Formula, Symmetry, Case, Method, Remark, Result, expt.
Sb2AsS2, "C2/m, No. 12", "point defect Rh_Sb (3-fold site), 1/12 substitution", HSE06+D3(BJ), doubtful: it includes the strain energy of another functional's geometry, substitutional energy 0.23 eV, -
MnB4O7, Cmcm, -, PBEsol+DMFT, -, max. long-lived d moment (PM state) 4.870 μ_B; largest instantaneous d-shell moment m_inst 4.882 μ_B, -
manganese tetraboride(010), "Pnnm, No. 58", 8.0 Å thin film, DFT-HSE06, doubtful: it includes the strain energy of another functional's geometry, γ_surf 4.11 J m-2, -
Cd4Mg2SSe5, "Pm, No. 6", -, DD-r2SCANH, -, theoretical largest gap near EF 2.640 eV; theoretical energy gap between occupied and unoccupied states 2.640 eV, -
pyrochlore lutetium digermanate, -, -, DFT-PBEsol, -, atomic volume 10.8 Å^3/atom, Lu2Ge2O7 (P41212): volume 12.57 Å³/atom (diffraction)
Cu-Ni-Pd compound Cu2Ni3Pd2, "Cm, No. 8", -, EAM (force field), -, atomic volume 12.4 Å^3/atom, -
SbAt3, R-3, -, r2SCAN+D3(BJ), -, modulus of rigidity (Hill average) 7.28 GPa; VRH Young's modulus 18.34 GPa; single-crystal elastic constant C11 26.84 GPa; single-crystal elastic constant C12 7.86 GPa; single-crystal elastic constant C13 6.61 GPa, -
Sc-Ni-Au compound Sc3NiAu2, "P4/mmm, No. 123", "point defect Cu_Ni, 1/4 substitution", DFT-HSE06, -, density of electronic states g(E) within roughly 0.4 eV on either side of the Fermi level 0.525 states/eV per atom, -
chalcopyrite CGSe(110), -, 7.9 Å thin film, DFT-PBEsol, -, γ_surf 0.43 J m-2, -
Mg-Rh-Zn compound Mg2Rh2Zn, "P4/mbm, No. 127", "neutral point defect Mg_i, periodic cell with 40 atoms", DFT-r2SCAN, -, largest displacement of a host atom 0.670 angstrom, -
NiCuAl4, P-3m1, "(10-10) surface, 7.3 Å film", MACE-MPA-0 (machine-learned potential), -, γ_surf 1.02 J m-2, -
germanium(II) sulfide, "P63mc, No. 186", "nanosheet, 1L", rVV10, -, energy of cleavage 0.44 J m-2, -
zirconium tantalum niobium nitride Zr2TaNbN4, "P3m1, No. 156", "neutral point defect B_i, 32-atom supercell, elemental reference states", SevenNet-l3i5 (machine-learned potential), -, defect formation energy 2.87 eV, -
Y-Co-Ga compound YCoGa, "P-62m, No. 189", -, DFT-PBEsol, -, atomic volume 16.9 Å^3/atom, -
half-Heusler BiNiZr(110), -, 6.6 Å thin film, r2SCAN+rVV10, -, γ_surf 1.19 J m-2, -
CoPdGe2Si2, R3m, "(11-20) surface, 5.9 Å film", HSEsol, -, density of electronic states g(E) within roughly 0.2 eV on either side of the Fermi level 0.339 states/eV per atom, -